Computed values

According to HSE06, TiWRu₄ZnSn (P4/mmm, #123) has a calculated bandgap of 0.00 eV.
At the HSE06 with spin-orbit coupling level, YAB (YAl₃(BO₃)₄) (R32, #155) shows a calculated bandgap of 7.39 eV. Experiment gives it an optical gap of 7.5 eV (ultraviolet transmission cutoff).
At the HSE06 level, MnSiP₅ (Cm, #8) shows a calculated bandgap of 1.07 eV.
At the HSE06 level, Hf₂SnO₆ (P4₂/mnm, #136) shows a calculated bandgap of 4.71 eV.
According to r²SCAN, KZnGa₃P₄ (P3m1, #156) has a calculated bandgap of 1.26 eV.
According to HSE06, LiVS₂ (R3m, #160) has a calculated bandgap of 1.57 eV.
According to r²SCAN, Cd2Re2O7 (Fd-3m) has a calculated bandgap of 0.00 eV. Measurements on Cd2Re2O7 (Fd-3m) find a band gap of 0 eV (pyrochlore, a metal, no gap).
At the HSE06 level, ZnTeO₄ (P2/c, #13) shows a calculated bandgap of 2.71 eV.
At the r²SCAN+rVV10 level, (OF2)(PF5) (C2/m) shows a calculated bandgap of 3.90 eV.
According to HSE06, AlSi₂P (R3m, #160) has a calculated bandgap of 1.40 eV.
At the HSE06 level, KNa3InGa3BiSb15 (Pm) shows a calculated bandgap of 0.64 eV.
According to HSE06, Zn2BeTe3 (Imm2) has a calculated bandgap of 2.78 eV.
According to r²SCAN, Cd₂AuGaTe₄ (I4̄2m, #121) has a calculated bandgap of 0.39 eV.
According to r²SCAN, Cs2SrO2 (Ibam) has a calculated bandgap of 2.41 eV.
At the DD-r²SCANH with spin-orbit coupling level, Lu₂IBr₅ (Fdd2, #43) shows a calculated bandgap of 5.95 eV.
At the HSE06 level, LiSi3As3 (C2/m) shows a calculated bandgap of 2.12 eV.
According to HSEsol, wurtzite ZnTe (P6₃mc, #186) has a calculated bandgap of 2.27 eV. Experimentally, ZnTe (P63mc) has a band gap of 2.3 eV (nanostructure, micro-photoluminescence of single nanowires at room temperature).
According to HSE06, ZnGa₂SnN₄ (Pc, #7) has a calculated bandgap of 2.14 eV.
According to r²SCAN, BeP₂ (P2₁/c, #14) has a calculated bandgap of 1.26 eV.
According to HSE06+D3, CaC₂ (P6₃/mmc, #194) has a calculated bandgap of 2.97 eV.
According to HSE06, CaHf₂O₅ (P2₁2₁2₁, #19) (NM calculation) has a calculated bandgap of 5.56 eV.
According to r²SCAN, SnGeSi4 (R-3m) has a calculated bandgap of 0.12 eV.
At the HSE06 level, CrF₂ (P4₂/mnm, #136) shows a calculated bandgap of 3.88 eV.
At the HSE06 level, SnSiO₄ (I4₁/amd, #141) shows a calculated bandgap of 4.25 eV.